1. La3FeGa3Ge2 (P-62m), (10-10) surface, 6.2 Å film: DFT (PBEsol) theoretical bandgap 0.00 eV
2. MgNd<sub>2</sub>Ni<sub>2</sub> (P4/mbm): hybrid DFT (HSE06) theoretical bandgap 0.00 eV
3. YB (Cmcm): hybrid DFT (HSE06) theoretical bandgap 0.00 eV
4. Mn<sub>2</sub>Fe<sub>3</sub>Al<sub>3</sub>(0 1 0) surface (Immm), 7.9 Å thick layer: hybrid DFT (HSE06) theoretical bandgap 0.00 eV
5. ZrPd2Ag (P4/mmm), (110) surface, 4.8 Å film: v2-sregTM theoretical bandgap 0.00 eV
6. Pt<sub>4</sub>GaSn (P4/mmm): hybrid DFT (HSE06) theoretical bandgap 0.00 eV
7. NbIrCuAl(1 1 0) surface (F-43m), 6.5 Å thick layer: hybrid DFT (HSE06) theoretical bandgap 0.00 eV
8. Fr<sub>2</sub>PtH<sub>2</sub>(1 0 0) surface (I4/mmm), 6.6 Å thick layer: DFT (r2SCAN) theoretical bandgap 0.00 eV
9. LaCoSb<sub>2</sub>(1 0 0) surface (P4/nmm), 10.9 Å thick layer: DFT (PBEsol) theoretical bandgap 0.00 eV
10. rhombohedral LaAlO<sub>3</sub>: DFT (PBEsol) theoretical bandgap 3.95 eV [observed: band gap = 5.6 eV (single crystal, optical measurement)]
11. Ti5O (C2/c): OFR2 theoretical bandgap 0.00 eV
12. FeSb<sub>2</sub>(0 1 0) surface (Pnnm), 9.7 Å thick layer: DFT (PBEsol) theoretical bandgap 0.00 eV [observed: bulk FeSb2 (Pnnm): band gap = 0.03 eV (single crystal, thermally activated resistivity)]